{"compound": "InAl₇N₈ (indium aluminum nitride)", "space_group": "P4/mmm", "system": "+2% (001) biaxial strain", "method": "GGA-PBEsol", "ε⊥ (normal to the (001) plane) [%]": -1.493}
{"compound": "MnFeB₈ (manganese iron boride)", "space_group": "P2/m", "method": "rSCAN", "density of states N(E) averaged over approximately EF ± 0.2 eV [states/eV per atom]": 0.157, "spin polarisation of the electronic states near the Fermi level [%]": -23.26, "highest spin magnetic moment among all atomic sites [Bohr magnetons]": 0.698}
{"compound": "intermetallic Ti₂Ru₃Al₃", "space_group": "P-4m2", "method": "GGA-PBEsol", "density of states N(E) averaged over approximately EF ± 0.2 eV [states/eV per atom]": 0.501}
{"compound": "Sc5FeN6", "space_group": "P-3m1", "method": "PET-OMat-S (machine-learned potential)", "bulk modulus B0 [GPa]": 195}
{"compound": "silicon(IV) oxide (SiO₂)", "space_group": "I4/mmm", "system": "at 6 GPa", "method": "r2SCAN meta-GGA", "average electron effective mass [mₑ]": 0.63, "experiment": "SiO2 (amorphous): electron mass 0.5 m_e (film, tunnelling effective mass, thermally grown thin oxide, Fowler-Nordheim tunnelling)"}
{"compound": "TiYSc₂O₆ (titanium yttrium scandium oxide)", "space_group": "R32", "system": "at 15 GPa", "method": "GGA-PBE", "highest spin magnetic moment among all atomic sites [Bohr magnetons]": 0.860}
{"compound": "Sn₂OF₂", "space_group": "C2/m", "system": "(100) in-plane biaxial strain of +1.6%, no out-of-plane cell relaxation", "method": "HSE06 hybrid DFT", "calculated band gap [eV]": 3.42}
{"compound": "NbN", "space_group": "I41md", "method": "DFT-LDA", "bulk modulus B0 [GPa]": 354, "experiment": "NbN (hexagonal epsilon-NbN, P63/mmc): bulk modulus 373.3 GPa (ceramic, 300 K, ultrasonic interferometry)"}
{"compound": "MnFe3", "space_group": "C2/m", "method": "GGA-PBE", "remark": "doubtful", "shortest bond length from Fe to its first coordination sphere [Å]": 2.475, "distance from Fe to its farthest first-shell neighbor [Å]": 2.527}
{"compound": "Hg₅Se₄Te", "space_group": "I-4m2", "system": "uniaxial ε_[001] = -3%, ε⊥ = 0", "method": "r2SCAN meta-GGA", "average nearest-neighbor distance [Å]": 2.677, "shortest bond length from Te to its first coordination sphere [Å]": 2.788, "distance from Te to its farthest first-shell neighbor [Å]": 2.788}
{"compound": "β-AuSe", "space_group": "C2/m", "system": "started as C2/m (form 1)", "method": "r²SCAN+rVV10", "calculated band gap [eV]": 0.00, "experiment": "band gap 0.6 eV (α, bulk)"}
{"compound": "Ba₂AgSi₃ (barium silver silicide)", "space_group": "Fddd", "system": "under uniaxial strain of -1.2% in the [001] direction", "method": "PET-OMat-S+D3(BJ) (machine-learned potential)", "atomic volume [Å³ per atom]": 25.7, "experiment": "unstrained Ba2AgSi3 (Fddd): volume 26.30 Å³/atom (diffraction)"}